First-principles data

formula, space group, case, observed, theory, remark, result
CdI2-type SiS2, P-3m1, -, -, optB88-vdW, -, energy relative to the Ibam structure 99.92 meV/atom
hexagonal ReW3Se8, "P-6m2, No. 187", pressurized to 4.5 GPa, -, PBE+D3(BJ), "doubtful: the average over energy may be far from the value at the Fermi level itself, and can even change the other way", density of states within about 0.4 eV of the Fermi level 0.239 states/eV per atom
Ti3PtSi4, Pm, -1% biaxial strain in the (001) plane, -, DFT-PBEsol, -, lattice constant a 4.874 Å; lattice constant b 3.678 Å; lattice constant c 6.424 Å; density 6.505 g/cm³; mean distance to the nearest neighbour 2.447 Å; shortest distance from Si to its first shell of neighbours 2.410 Å
Rb4Pd3Ni3S8, C2, -, -, PW91+U, -, hole mass (harmonic mean over directions) 2.521 m_e
tetrataenite (FeNi), -, under biaxial strain of +1.5% in the (100) plane, -, DFT-PBEsol, -, lowest optical phonon at the zone centre (negative if imaginary) 200.3 cm⁻¹
monoclinic AlGa2In3P6, "Cm, No. 8", uniaxial [100] strain of -1%, -, DFT-r2SCAN, -, volume 23 Å³/atom
tetragonal NiSi2 (nickel disilicide), "I4/mmm, No. 139", -, "NiSi2 (cubic, Fm-3m): density = 4.83 g/cm³ (298 K)", DFT-PBE, -, density 4.928 g/cm³; mean distance to the nearest neighbour 2.337 Å; lattice constant a 3.317 Å; lattice constant c 7.036 Å; shortest distance from Ni to another atom 2.337 Å
orthorhombic W2Nb, "Fmmm, No. 69", under biaxial strain of +0.8% in the (001) plane, -, DFT-PBE, -, longest distance from Nb to its first shell of neighbours 2.813 Å; strain normal to the (001) plane -0.763 %
cubic TbH2 (terbium dihydride), "Fm-3m, No. 225", under biaxial strain of -2.25% in the (111) plane, "unstrained TbH2 (Fm-3m): a = 5.246 Å; unstrained TbH2 (fluorite, Fm-3m): density = 7.4 g/cm³", DFT-PBEsol, not the ground state, lattice constant a 5.118 Å; density 7.978 g/cm³; mean distance to the nearest neighbour 2.212 Å; shortest distance from Tb to its first shell of neighbours 2.212 Å; longest distance from Tb to its first shell of neighbours 2.231 Å; strain normal to the (111) plane 0.902 %
ScBi2AlO6, R-3, -, -, DFT-PBEsol, -, calculated band gap 2.6 eV
cubic PtSe2 (platinum diselenide), "Pa-3, No. 205", pressurized to 3 GPa, -, WC, -, density of states within about 0.4 eV of the Fermi level 0.566 states/eV per atom
orthorhombic VNbO4, "Cmmm, No. 65", under biaxial strain of +2.25% in the (001) plane, -, optB86b-vdW, not the ground state, largest spin moment on one atom 1.163 μB
FeSbO4, F222, +1.6% biaxial strain in the (100) plane, -, DFT-r2SCAN, -, "largest spin moment on one atom 3.845 μB; energy relative to the unstrained cell 6.516 meV/atom; mean in-plane stress, positive in tension 5.141 GPa"
rhombohedral CuAl, "R-3m, No. 166", -, -, DFT (LDA), -, density of states within about 0.2 eV of the Fermi level 0.328 states/eV per atom
CdZnSnO4, Pmma, -, -, vdW-DF-cx, -, volume 13 Å³/atom
orthorhombic Nb2Pd3Se8, "Pbam, No. 55", uniaxial [100] strain of -1.2%, -, DFT-PBEsol, -, volume 22 Å³/atom
wurtzite magnesium telluride, -, under biaxial strain of +1.5% in the (10-10) plane, "unstrained MgTe (β, wurtzite, P63mc): band gap = 3.49 eV (direct)", GW (G0W0@PBE), -, calculated band gap 3.6 eV
SnSi3C4, P-43m, +0.5% biaxial strain in the (111) plane, -, DFT-PBEsol, -, static dielectric constant 12
trigonal VMnCS, "P3m1, No. 156", -, -, DFT-PBEsol, -, density of states within about 0.2 eV of the Fermi level 0.688 states/eV per atom; spin polarisation near the Fermi level 17.80 %; largest spin moment on one atom 2.000 μB
Ag2CuAl, P3m1, on the lattice of Ag2CuSn, -, SCAN, -, density of states within about 0.2 eV of the Fermi level 0.321 states/eV per atom; mean Fermi velocity 7.837 10⁵ m/s
orthorhombic AlPN2, "Pmma, No. 51", -, -, DFT-PBEsol, -, density of states within about 0.2 eV of the Fermi level 0.254 states/eV per atom
InAl2N2As, Imm2, -, -, PET-OMAD-S (machine-learned potential), without LO-TO splitting, highest zone-center phonon frequency 646 cm-1
rhombohedral Cd2SeTe, "R-3m, No. 166", uniaxial [0001] strain of -1.2%, -, DFT-PBEsol, -, "density of states within about 0.2 eV of the Fermi level 0.350 states/eV per atom; mean Fermi velocity 4.547 10⁵ m/s; energy relative to the unstrained cell 0.734 meV/atom; uniaxial stress, positive in tension -0.710 GPa"
cubic HgS (mercury sulfide), "F-43m, No. 216", at the lattice parameters of HgSe, "unstrained HgS (cubic, F-43m): C11 = 81.3 GPa, C12 = 62.2 GPa, C44 = 26.4 GPa", DFT (LDA), -, shear modulus (Hill average) 19.61 GPa; Young's modulus (Hill average) 49.40 GPa; elastic constant C11 49.74 GPa; elastic constant C12 26.52 GPa; elastic constant C44 27.85 GPa; Poisson's ratio (Hill average) 0.260